First-principles data

Calculations on ZrVF₆ (Fm3̄m) with r2SCAN+U yield a density of 3.13 g/cm³ and an energy above competing phases of 2 meV/atom.
With r2SCAN+rVV10, we obtain for Cs₂Sr₃Br₈ (C2/m) a formation energy of -2.27 eV per atom.
Calculations on CsSc₂F₇ (Cmmm) with HSE06 yield a calculated least direct gap of 8.26 eV.
Calculations on Bi2NiO6 (P42/mnm) with HSE06 yield a calculated band gap of 0.78 eV.
Calculations on nickel disilicide (Fm3̄m) with r2SCAN, at 300 K with vibrations yield a volume at 300 K with vibrations by r2SCAN of 13.17 Å³ per atom. Experimentally, it has a volume of 13.17 Å³/atom (diffraction).
With r²SCAN, we obtain for two-layer pseudowollastonite (calcium metasilicate) (C2/c) a volume of 13.2 Å³ per atom. Experimentally, it has a volume of 13.27 Å³/atom (diffraction).
Calculations on V₃Cr₂ (I4/mmm) with PBEsol+DMFT at 600 K with a fixed double counting yield a magnetic ions' share of the states at the poorer edge of the gap by DMFT, taken as 0 if there is no gap or a wide band sets it of 0.00 %.
With r2SCAN+U, we obtain for SnV₃O₈ (P1) a bulk modulus of 207 GPa.
With PBEsol+DMFT at 600 K with J = 1.2 eV, paramagnetic, we obtain for ZrVO₄ (P2/c) (j: 1.2, double counting: following, bands: pbesol, kelvin: 600) a paramagnet's gap by DMFT of 0.0 eV, a paramagnet's largest lasting local moment along one axis by DMFT of 1.09 μB and a largest instantaneous local moment along one axis by DMFT of 1.66 μB.
Calculations on the (100) surface of CoSn (P213) with r²SCAN yield a surface energy of 0.60 J/m².
With rev-vdW-DF2, we obtain for bismuth disulfide (C2/m) a density of 6.30 g/cm³ and an energy above competing phases of 5 meV/atom.
Calculations on AgCoF₆ (P1̄) with r2SCAN+U+rVV10 yield a calculated band gap of 0.87 eV.